Simulation summary

crystal	symmetry	system	theory	remark	result	measured
ZrSSe	P3m1, #156	-	GW (G0W0@PBE)	-	computed Eg^dir 1.524 eV	-
Y₃C₂Br	P-3m1, #164	biaxially strained by +0.75% in the (0001) plane	DFT (LDA)	-	lattice strain perpendicular to the (0001) planes -0.450 %	-
Pt₇Li intermetallic	Fm-3m, #225	lattice fixed to that of Pt₇Cu	DFT-PBE	-	computed band gap 0.00 eV	-
In2GaAlO6	Cm	+1% biaxial strain in the (001) plane	DFT (LDA)	-	strain energy Es 1.582 meV/atom; mean in-plane stress σ∥ (positive = tensile) 2.248 GPa	-
TlYOSe	Pmm2, #25	biaxially strained by +1.6% in the (010) plane	DFT-PBEsol	-	strain energy Es 2.401 meV/atom; mean in-plane stress σ∥ (positive = tensile) 0.921 GPa	-
In₆NP₃Sb₂	P3m1, #156	-	DFT-r2SCAN	-	lattice constant a 4.211 angstrom; c 20.96 angstrom; ρ 5.361 g/cm3; mean nearest-neighbour (NN) spacing 2.519 angstrom; minimum first-shell distance around P 2.518 angstrom; longest center-to-vertex distance in the P coordination polyhedron 2.596 angstrom	-
wurtzite AlAs	P63mc	on the lattice of GaAs	DFT-PBE	without LO-TO splitting	maximum zone-center phonon frequency (no LO-TO splitting) 343 cm-1	unstrained AlAs (zinc blende, F-43m): highest zone-centre phonon = 363 cm⁻¹ (Raman)
TaNbW₄ intermetallic	F-43m, #216	-	SevenNet-0 (machine-learned potential)	-	arithmetic mean of the Voigt and Reuss shear moduli 55.44 GPa; isotropic Young's modulus in the Voigt–Reuss–Hill (VRH) scheme 154.7 GPa; C11 299.3 GPa; C12 220.2 GPa; C44 69.51 GPa; Poisson's ratio (Voigt–Reuss–Hill average) 0.395	-